Simulation summary

Mn3PtO6 [Cmmm] by r2SCAN+U -> enthalpy of formation -1.66 eV/atom
AgInGeSe4 [I-4] by r2SCAN+rVV10 -> enthalpy of formation -0.43 eV/atom
lanthanum monosulfide [P6_3/mmc] by r²SCAN -> enthalpy of formation -2.24 eV/atom; vs measured: LaS (Fm-3m): formation enthalpy -456 kJ/mol (298 K)
Li3SrC16(BO3) [P-6m2] by r²SCAN -> enthalpy of formation -0.71 eV/atom
TmY7Ac8O24 [P-1] by r²SCAN -> enthalpy of formation -3.76 eV/atom
BeAl2C2 [P6_3/mmc] by r²SCAN -> enthalpy of formation -0.11 eV/atom
ScMg11 [P-62m], no spin by r²SCAN -> enthalpy of formation 0.01 eV/atom
LiZr4S7 [P-3m1] by r2SCAN+rVV10 -> enthalpy of formation -1.77 eV/atom
LiCaCuSiS4 [I-4] by r²SCAN -> enthalpy of formation -1.26 eV/atom
Nd14Bi6O15 [P-4m2] by r2SCAN+rVV10 -> enthalpy of formation -2.97 eV/atom
TiAlB4 [P6/mmm] by r²SCAN -> enthalpy of formation -0.52 eV/atom
Y2ScH3O3 [Imm2] by r²SCAN -> enthalpy of formation -2.45 eV/atom
ScHfAu4 [P4/mmm] by r²SCAN -> enthalpy of formation -0.76 eV/atom
BaTeF [Cmce] by r²SCAN -> enthalpy of formation -2.75 eV/atom
Na2Au [Fm-3m] by r²SCAN -> enthalpy of formation -0.19 eV/atom
Sr3Ni2O6 [I4/mmm] by r²SCAN -> enthalpy of formation -2.17 eV/atom
Cs3TlSb2 [C2/m] by r²SCAN -> enthalpy of formation -0.49 eV/atom
HgGe2O5 [C2/c] by r²SCAN -> enthalpy of formation -1.43 eV/atom
nickel chlorate [P2_1] by r2SCAN+U -> enthalpy of formation -0.27 eV/atom
LiBTe2 [I-42d] by HSE06+D3 -> enthalpy of formation -0.28 eV/atom
CsRb3(SeH)2I2 [R3m] by r2SCAN+rVV10 -> enthalpy of formation -1.19 eV/atom
Hf2Nb7V2Tc [P4/mmm] by r²SCAN -> enthalpy of formation -0.05 eV/atom
Rb2LiAlF6 [Fm-3m] by r²SCAN -> enthalpy of formation -3.46 eV/atom
Li3Mg4Al3 [P63/mmc] by r²SCAN -> enthalpy of formation -0.05 eV/atom
La2MgSi2S2 [R-3m] by GGA-PBEsol -> enthalpy of formation -1.34 eV/atom
orthorhombic perovskite sodium magnesium hydride by HSE06+D3 -> enthalpy of formation -0.27 eV/atom; vs measured: formation enthalpy -145 kJ/mol (from hydrogen's equilibrium pressures)
Li2PbSiTe4 [I-42m] by r2SCAN+rVV10 -> enthalpy of formation -0.57 eV/atom
Na12Bi4O11 [Cm] by r2SCAN+rVV10 -> enthalpy of formation -1.50 eV/atom
MgInGaTe2Se2 [P1] by r2SCAN+rVV10 -> enthalpy of formation -0.74 eV/atom
ReBe3 [Pm-3m] by GGA-PBEsol -> enthalpy of formation -0.14 eV/atom
CuAsTe2 [C2/m] by r2SCAN+rVV10 -> enthalpy of formation 0.03 eV/atom
Tb3PSe2 [Immm] by r²SCAN -> enthalpy of formation -2.07 eV/atom